Calculated properties

## orthorhombic RhIrO4 (Cmmm, no. 65)
DFT-r2SCAN results
planar-surface α_s: 64 %
visible light transmittance of a film 200 nm thick: 2 %

## LiPt2Be (R-3m)
DFT-r2SCAN results
enthalpy of formation: -0.56 eV atom⁻¹

## alpha-LiGaO2
r2SCAN+rVV10 results
V/N: 8.7 Å^3/atom
lab value: LiGaO2 (Pna21): volume 10.75 Å³/atom (diffraction)

## tetragonal ScTaC2 (P4/mmm, no. 123)
DFT-PBEsol results
room-temperature resistivity: 21.1 μΩ·cm

## cubic PdBi2 (Fm-3m, no. 225)
DFT-r2SCAN results
electrical resistivity of a square nanowire 8 nm wide at 300 K (r2SCAN): 23.3 μΩ·cm

## monoclinic AgPb2InS4 (P2/m, no. 10)
DFT-r2SCAN results
enthalpy of formation: -0.53 eV atom⁻¹

## trigonal ThAuGe (P3m1, no. 156)
DFT-r2SCAN results
smallest principal value of the phonon-limited resistivity tensor at 300 K: 65.30 μΩ·cm
ratio of the largest to the smallest principal resistivity: 1.51
electrical resistivity due to phonon scattering at 77 K, calculated with Ziman's formula and the r2SCAN functional: 18.83 μΩ·cm
phonon-limited (1/ρ)(dρ/dT) at T = 300 K from r2SCAN: 0.34 % per K
Drude mean free time of electrons at 300 K from the r2SCAN functional: 5.0 fs
unscreened plasma frequency ω_p from the r²SCAN functional: 3.40 eV

## LuSF (P4/nmm), temperature: 300
Boltzmann equation in r2SCAN results
lattice thermal conductivity (κ_xx + κ_yy + κ_zz)/3 at 300 K in r2SCAN: 4.62 W/(m K)

## RbHTe (P4mm)
DFT-r2SCAN results
V/N: 32.0 Å^3/atom

## rhombohedral CsRbNb2O6 (R3m, no. 160)
DFT-r2SCAN results
density ρ: 5.72 g/cm³
formation energy ΔE_cp relative to the most competing phases: 112 meV atom⁻¹
atomization energy per atom: 5.75 eV atom⁻¹

## MgS2 (Pa-3)
r2SCAN+rVV10 results
density ρ: 2.61 g/cm³
formation energy ΔE_cp relative to the most competing phases: -5 meV atom⁻¹
atomization energy per atom: 3.79 eV atom⁻¹

## YRu2As2 (I4/mmm), wavelength: 633, thickness: 10
PBEsol, from the optical spectrum results
intraband plasma frequency: 4.02 eV